Calculated properties

According to DFT (LDA), La4Si4O13 in P-1, triclinic has a B0 of 99 GPa.
At the DFT-r2SCAN level, BaTa2O6 in P4/mmm, tetragonal shows a B0 of 213 GPa.
At the DFT-PBEsol level, Ti4SiB7 in Cmcm, orthorhombic shows a B0 of 243 GPa.
At the DFT-r2SCAN level, NbP in I41md shows a B0 of 195 GPa. In the lab, NbP (I41md) shows a bulk modulus of 207 GPa (synchrotron XRD in a diamond anvil cell).
At the DFT-r2SCAN level, GaI3 in Cmc21, orthorhombic shows a B0 of 5 GPa.
At the r2SCAN+rVV10 level, K2NH2 in C2, monoclinic shows a B0 of 6 GPa.
At the DFT-r2SCAN level, Mg4UON4 in I4/m, tetragonal shows a B0 of 158 GPa.
According to DFT-r2SCAN, ReCoSi in Pnma, orthorhombic has a B0 of 292 GPa.
According to DFT-r2SCAN, SnSe2 in Pna21, orthorhombic has a B0 of 14 GPa.
At the DFT-r2SCAN level, Na5Ta12N20 in C2/m, monoclinic shows a B0 of 175 GPa.
According to DFT-r2SCAN, Pb3SnO8 in Immm, orthorhombic has a B0 of 153 GPa.
According to r2SCAN+rVV10, CuAu-ordered Ga2SbAs in P-4m2 has a B0 of 64 GPa.